DFT results

At the DFT (r2SCAN) level, the (0 0 1) surface of LiMn3Ge2Te6 (C2/m) shows a work function of 4.26 eV.
According to DFT (r2SCAN), NaAg5Si3O9 (P212121) has a bulk modulus of 50 GPa.
According to HSEsol, ZrI2 (P6_3/mmc) has a calculated least direct gap of 1.63 eV, a density of 6.30 g/cm³ and an energy above competing phases of 6 meV/atom. Experiment gives ZrI2 (α (β-MoTe2 type), P21/m) a band gap of 0.1 eV (approximate, electrical).
According to r²SCAN+U, NiSnO3 (R3c) (temperature: 300) has a share of the heat-carrying phonons' scattering that is by four-phonon collisions at 300 K by the Boltzmann equation in r2SCAN+U of 2.6 % and a free path beyond which half of the heat is carried at 300 K by the Boltzmann equation in r2SCAN+U of 139.8 nm.
According to DFT (r2SCAN), HfTa4Ru (P4mm) has a root-mean-square Fermi velocity of 5.22 10⁵ m/s, a plasma frequency along a of 6.64 eV, a plasma frequency along b of 6.64 eV and a plasma frequency along c of 3.38 eV.
According to DFT (r2SCAN), Ge3N4 (Pmn2_1) has a shear modulus of 59 GPa and a Young's modulus of 162 GPa. As measured, Ge3N4 (Fd-3m) has a shear modulus of 188 GPa (laser ultrasonics).
According to DFT (r2SCAN), the (11-26) surface of SnSe (R3m) has a surface energy of 0.29 J/m².
At the r²SCAN+U level, Cu2MoO4 (Ibam) shows a density of 5.10 g/cm³ and an energy above competing phases of 105 meV/atom.